DFT results

evGW0@r2SCAN run on Sc3Ga2N5 in C2/m finished: computed Eg^dir = 2.831 eV
MACE-MPA-0 (machine-learned potential) run on MnFe3Ni2Ge2 in Fmmm finished: atomic volume = 12 Å^3/atom
PET-OMAD-S (machine-learned potential) run on NbPt2Al3 in P4/mmm finished: atomic volume = 15 Å^3/atom
DFT-HSE06 run on Mg6HgO7 in I4/mmm finished: computed Eg = 0.0 eV
optB88-vdW run on La4SiSeS2 in P2/m, cell parameters taken from Y4SiSeS2 finished: near-Fermi-level density of states (DOS, window half-width ≈ 0.2 eV) = 0.350 states/eV per atom
r2SCAN+D4 run on Ca2CdZnTe4 in I-4 finished: mh* (harmonic average over directions) = 0.858 m_e
MACE-MPA-0 (machine-learned potential) run on Sc4RhPd3 in P4/mmm finished: compression modulus = 108 GPa
PBEsol+DMFT run on ScFeGa5 in P4/mmm finished: computed Eg = 0.0 eV
HSE12 run on Al3NPAs in P3m1, +0.5% biaxial strain in the (11-20) plane finished: atomic volume = 18 Å^3/atom
HSE12 run on In4Al3P6As in R3m finished: computed Eg^dir = 2.206 eV, mh* (harmonic average over directions) = 0.303 m_e
GFN1-xTB (tight binding) run on Rh in P6_3/mmc, +2% (0001) biaxial strain finished: atomic volume = 15 Å^3/atom; vs lab value: unstrained Rh (Fm-3m): volume 13.75 Å³/atom (diffraction)
optB86b-vdW run on BaAu2InSn in I-4m2 finished: enthalpy of formation = -0.6 eV/atom